Computed values

Measurements on GaAs (F-43m) find a volume of 22.59 Å³/atom (diffraction). MACE-MPA-0 (machine-learned potential) gives GaAs a volume of 23.6 Å³/atom.

PBE+D3(BJ) gives LaInTe3 (space group P3m1) a volume of 37.1 Å³/atom.

As measured, CaTiO3 (Pnma) has a volume of 11.18 Å³/atom (298 K, diffraction). MACE-MPA-0 (machine-learned potential) predicts that cubic CaTiO3 (space group Pm-3m) has a volume of 11.8 Å³/atom.

When GaP (F-43m) is measured, the volume is 20.24 Å³/atom (diffraction). MS2 gives GaP (space group P63/mmc) a volume of 16.9 Å³/atom.

PET-OMAD-S (machine-learned potential) predicts that SnTiSr2O6 (space group I4/m) has a volume of 12.5 Å³/atom.

In the lab, KAsF6 (R-3) shows a volume of 14.17 Å³/atom (291 K, diffraction). DFT (LDA) predicts that KAsF6 (space group R-3) has a volume of 12.3 Å³/atom.

Measurements on TiN (Fm-3m) find a volume of 9.51 Å³/atom (diffraction). SevenNet-l3i5 (machine-learned potential) predicts that TiN has a volume of 9.6 Å³/atom.

DFT (r2SCAN) predicts that AlTiBi2O6 (space group P4/mmm) (under 6 GPa pressure) has a volume of 11.2 Å³/atom.

DFT (PBEsol) predicts that Pd2CaAs2 (space group I4/mmm) (+2% (001) biaxial strain) has a volume of 18.9 Å³/atom.

In experiments on Ga2O3 (C2/m), the volume is 10.44 Å³/atom (273 K, diffraction). SevenNet-l3i5 (machine-learned potential) predicts that β-Ga2O3 has a volume of 11.0 Å³/atom.

DFT (PBE) gives In3Sb3P4As2 (space group Cm) a volume of 28.5 Å³/atom.

DFT (PBE) gives Ho2Mn15In2 (space group R-3m) a volume of 14.2 Å³/atom.

DFT (PBE) gives MoWO6 (space group Cmcm) (Cmcm ordering, 67% unlike pairs) a volume of 14.4 Å³/atom.

DFT (PBE) gives Sm2Cr17C3 (space group R-3m) a volume of 12.7 Å³/atom.

r2SCAN+rVV10 predicts that AcH2 (space group Fm-3m) (-2.25% uniaxial strain along [111]) has a volume of 16.8 Å³/atom.

When unstrained TaNO (P21/c) is measured, the volume is 10.76 Å³/atom (diffraction). SevenNet-l3i5 (machine-learned potential) gives β-TaNO (+3% uniaxial deformation along [100]) a volume of 11.0 Å³/atom.

As measured, ZrCaO3 (Pm-3m) has a volume of 12.99 Å³/atom (diffraction). DFT (PBE) predicts that ZrCaO3 (space group P4mm) has a volume of 14.6 Å³/atom.

DFT (PBEsol) predicts that Zr2CaSrO6 (space group I-42m) (+1% uniaxial deformation along [001]) has a volume of 13.4 Å³/atom.

DFT (r2SCAN) gives V6CN5 (space group P2/m) (-1% (001) biaxial strain) a volume of 8.6 Å³/atom.

PET-OMAD-S (machine-learned potential) gives TiSnPb2O6 (space group P4mm) (-1% uniaxial deformation along [100]) a volume of 13.1 Å³/atom.

DFT (PBEsol) gives AlCu2Ni (space group F-43m) (under 3 GPa pressure) a volume of 11.4 Å³/atom.

DFT (r2SCAN) gives Sn3Ge2Si (space group Cm) (-1.2% uniaxial deformation along [100]) a volume of 27.9 Å³/atom.

Experiment gives unstrained BAs (F-43m) a volume of 13.63 Å³/atom (diffraction). GFN1-xTB (tight binding) predicts that cubic BAs (space group F-43m) (-1.6% (001) biaxial strain) has a volume of 12.8 Å³/atom.

PET-MAD-S 1.6+D3(BJ) (machine-learned potential) predicts that Al3Ga4As7 (space group R3m) (R3m ordering, 43% unlike pairs) has a volume of 22.5 Å³/atom.

DFT (PBEsol) gives Se3MoO12 (space group P4mm) a volume of 14.2 Å³/atom.

DFT (PBE) predicts that HgCdSSe (space group Pmm2) has a volume of 28.3 Å³/atom.

CHGNet 0.3.0 (machine-learned potential) gives L12 Ni3Ge (space group Pm-3m) a volume of 11.4 Å³/atom.

In experiments on PdFe3 (Pm-3m), the volume is 13.91 Å³/atom (diffraction). DFT (PBEsol) gives PdFe3 (space group P-6m2) (remark: doubtful) a volume of 11.8 Å³/atom.

PET-OMAD-S (machine-learned potential) gives Mo3TiC4 (space group C2/m) (-1% (001) biaxial strain) a volume of 9.9 Å³/atom.

PET-MAD-S 1.6+D3(BJ) (machine-learned potential) gives SnGe3O8 (space group Cmmm) a volume of 9.9 Å³/atom.

MACE-MPA-0+D3(BJ) (machine-learned potential) predicts that GaTlS2 (space group P3m1) has a volume of 24.7 Å³/atom.

DFT (PBEsol) gives Hf2GeSiO8 (space group Pmmm) a volume of 10.7 Å³/atom.